crystal, symmetry, case, experiment, method, remark, result
Ag2ZnSiS4, Pc, carriers: electrons, -, "HSE06 with spin-orbit coupling where it matters, at 300 K", -, conduction-band DOS effective mass from HSE06 0.23 mₑ
LiSnN, P6_3mc, -, -, HSE06, -, "computed smallest direct band-gap energy E_g,dir 2.37 eV"
BaSrCeBiO6, P-1, -, -, r2SCAN, -, modulus of elasticity in shear 51 GPa; Young's modulus of elasticity 134 GPa
Ag2GeS3, P2_12_12_1, -, Ag2GeS3 (Cmc21): band gap = 1.98 eV (optical absorption edge), HSE06, -, computed bandgap 2.04 eV
Li2CaTiO4, I-42m, -, -, r2SCAN, -, bulk modulus 86 GPa
Hf2N2S, Immm, -, -, HSE06, -, computed bandgap 3.20 eV
IrZn15, P-6m2, interstitial F, -, r2SCAN, -, E_b of one added F atom 2.04 eV; lattice volume expansion due to a single fluorine interstitial 15.7 Å³; ΔM_tot of the cell on adding one F atom 0.00 μB
Ge2Sb2S5, P-3m1, -, -, r2SCAN+rVV10, -, magnetic moment per atom 0.00 μB/atom
MgCd2SeS2, Cc, -, -, r2SCAN+rVV10, -, atomic volume 25.2 Å³/atom
W2Mo3Si3, Ibam, (110) surface, -, r2SCAN, -, E_surf 2.44 J m-2
rhombohedral BaTiO3, -, -, "BaTiO3 (tetragonal, P4mm): density = 5.9988 g/cm³ (single crystal, 298 K)", r2SCAN+rVV10, -, D_calc 6.03 g/cm3; E_compound − E_competing phases -49 meV/atom; cohesive energy 6.63 eV atom⁻¹
LuPt2Si, Pnma, -, -, r2SCAN, -, D_calc 14.63 g/cm3; E_compound − E_competing phases -13 meV/atom; cohesive energy 6.33 eV atom⁻¹; D(E_F) 0.34 per eV per atom
Y4Pt3Ga, Pmm2, -, -, r2SCAN, -, D_calc 9.33 g/cm3; E_compound − E_competing phases 17 meV/atom; cohesive energy 5.73 eV atom⁻¹; D(E_F) 0.66 per eV per atom
CaSn4Te5, I4/mmm, (110) surface, -, band alignment in G0W0 (on r2SCAN's bands), about 0.8 eV more on a face of like energy, G0W0 ionization potential 4.46 eV; electron affinity χ of the lowest-energy surface from G_0W_0 3.90 eV
TeSe, P1, interstitial Ga, -, "r2SCAN+rVV10, against HSE06's band edges", -, "deepest defect energy level (above the VBM or below the CBM, whichever is closer) 0.32 eV"
Cd2ZnSe3, Cc, -, -, r2SCAN, -, hydrogenic donor ionization energy E_D 14.8 meV; hydrogenic donor radius 48.2 Å; static permittivity ε_s in the screened Coulomb potential of a point charge 10.0